Simulation summary

K2Si4O9 [P63/m] | r2SCAN0 | volume: 11.9 Å³/atom [lab value: volume 12.00 Å³/atom (diffraction)]